Calculated properties

| Formula | Space group | System | Functional | Result | lab value |
|---|---|---|---|---|---|
| Pb2TiSiO6 | Fm-3m | - | DFT-LDA | calculated electronic band gap 1.71 eV | - |
| MoSeTe | P-6m2 | -1% biaxial strain in the (0001) plane | rev-vdW-DF2 | atomic volume 22.5 Å³ per atom | - |
| lithium metatantalate | R3 | R3 order with 71% unlike pairs | MACE-MPA-0 (machine-learned potential) | atomic volume 12.5 Å³ per atom | LiTaO3 (R3c): volume 10.57 Å³/atom (293 K, diffraction) |
| rock-salt AgCl | Fm-3m | -3% biaxial strain in the (111) plane | DFT (PBE) | a 5.580 Å; density 5.499 g/cm3; ⟨dNN⟩ 2.790 Å; smallest first-neighbour distance of silver 2.790 Å; distance from silver to the furthest atom in its first coordination sphere 2.790 Å; out-of-plane strain ε⊥ for the (111) orientation 4.460 % | unstrained AgCl (Fm-3m): density 5.56 g/cm³ (single crystal, 293 K); unstrained AgCl (sodium chloride structure, Fm-3m): a = 5.547 Å |